{"formula": "3R-GaSe", "case": "(0001) biaxial strain, ε = +1.5%", "expt.": "unstrained GaSe (R3m): band gap 2.0 eV", "xc": "PBEsol0", "calculated Eg [eV]": 1.60}
{"formula": "MoSeTe", "sg": "P-3m1", "case": "+2.4% biaxial strain in the (0001) plane", "xc": "PBE0@PBE", "calculated Eg [eV]": 1.47}
{"formula": "Hf₂O₈SiTi", "sg": "I4̄m2", "case": "+2.4% strain applied along the [110] axis", "xc": "optB88-vdW", "calculated Eg [eV]": 3.59}
{"formula": "ordered LiTa₀.₅Nb₀.₅O₃", "sg": "R3̄", "case": "+3.6% (0001) biaxial strain, out-of-plane dimension fixed", "xc": "PBE0@PBE", "calculated Eg [eV]": 5.16}
{"formula": "CuI", "sg": "R3m", "expt.": "CuI (F-43m): band gap 2.94 eV (300 K, direct)", "xc": "PBE+D3(BJ)", "calculated Eg [eV]": 1.26}
{"formula": "1T-Cl₂V", "xc": "r2SCAN+rVV10", "remark": "not the ground state", "calculated Eg [eV]": 2.31}
{"formula": "H₂NaO₉Sb₃", "sg": "P1̄", "xc": "LAK", "calculated Eg [eV]": 2.55}
{"formula": "Pb₃S₂Se", "sg": "P3̄m1", "case": "(0001) biaxial strain, ε = -0.8%", "xc": "HSE06 hybrid DFT", "calculated Eg [eV]": 0.32}